According to DFT (PBEsol), Cd3STe2 (No. 119) has a K_0 of 47 GPa. According to DFT (PBEsol), L12 NbIr3 has a K_0 of 346 GPa. At the DFT (PBEsol) level, ordered K0.75Na0.25Cl (No. 221) shows a K_0 of 20 GPa. At the DFT (PBE) level, B1 strontium telluride shows a K_0 of 32 GPa. Measurements on SrTe (Fm-3m) find a bulk modulus of 40 GPa (powder, high-pressure X-ray diffraction). At the MACE-MPA-0 (machine-learned potential) level, ordered Ta0.5Nb0.5C (No. 129) (2/2 superlattice) shows a K_0 of 355 GPa. At the DFT (r2SCAN) level, Sr3MgO4 (No. 221) shows a K_0 of 102 GPa. At the DFT (PBEsol) level, MgPbSe2 (No. 123) shows a K_0 of 57 GPa. At the DFT (r2SCAN) level, ordered Ta0.75Nb0.25C (No. 139) shows a K_0 of 333 GPa. According to DFT (LDA), ScGa2AlN4 (No. 65) has a K_0 of 246 GPa. At the DFT (PBEsol) level, CsInSe2 (No. 140) shows a K_0 of 21 GPa. According to DFT (PBEsol), α-Zr (P63/mmc) has a K_0 of 99 GPa. Measurements on Zr (P63/mmc) find a bulk modulus of 91 GPa (hexagonal). At the DFT (PBEsol) level, K (Im-3m) (at 6 GPa) shows a K_0 of 21 GPa. In experiments on K (Im-3m) at ambient pressure, the bulk modulus is 3.2 GPa (isothermal). According to DFT (PBEsol), WC-type molybdenum monocarbide (at a pressure of 2.5 GPa) has a K_0 of 383 GPa. At the PET-OMAD-S (machine-learned potential) level, rock-salt AgBr (Fm-3m) (at 4 GPa) shows a K_0 of 74 GPa. In experiments on AgBr (rock salt, Fm-3m) at ambient pressure, the bulk modulus is 40.6 GPa (single crystal, from stiffness constants). At the PET-OMAD-S (machine-learned potential) level, Nb (niobium) (No. 229) shows a K_0 of 147 GPa. As measured, Nb (Im-3m) has a bulk modulus of 174.9 GPa (polycrystal, ultrasonic interferometry). According to PET-OMat-S (machine-learned potential), Ti2RuCu (P4mm) has a K_0 of 152 GPa.